Computed values

compound; space group; system; theory; remark; result; expt.
orthorhombic intermetallic PtNi₅; Cmmm, #65; with the lattice vectors of CoNi₅; HSE06; -; "density of states within about 0.2 eV of the Fermi level 0.336 states/eV per atom; spin polarisation near the Fermi level -41.59 %; largest spin moment on one atom 1.087 μB"; -
orthorhombic tantalum niobium silicide (Ta₂NbSi₆); C222, #21; -; TPSS; -; density of states within about 0.2 eV of the Fermi level 0.344 states/eV per atom; -
SrLaAuSTe2; Cmcm; +0.8% biaxial strain in the (001) plane; BLYP; -; theoretical smallest direct gap 0.833 eV; -
monoclinic Ba₄P₂IBr; P2/m, #10; -; PET-OMat-S (machine-learned potential); -; "shear modulus (Hill average) 13.67 GPa; Young's modulus (Hill average) 34.52 GPa; Poisson's ratio (Hill average) 0.263; longitudinal speed of sound in a polycrystal 3.164 km/s; transverse speed of sound in a polycrystal 1.795 km/s; elastic Debye temperature 173.7 K"; -
T′-lanthanum cuprate; I4/mmm, #139; under biaxial strain of +3% in the (110) plane; PET-MAD-S 1.6 (machine-learned potential); -; lowest optical phonon at the zone centre (negative if imaginary) 99.35 cm⁻¹; -
SrPd3Au2; P6/mmm; -; PBEsol; -; bulk modulus 123 GPa; -
trigonal Sc₃AsS₂; P3̄m1, #164; -; HSE06; doubtful: it includes the strain energy of another functional's geometry; formation energy -1.9 eV/atom; -
CoPt; Pmma; -; PBEsol; not the ground state; volume 13 Å³/atom; CoPt (P4/mmm): volume = 13.34 Å³/atom (diffraction)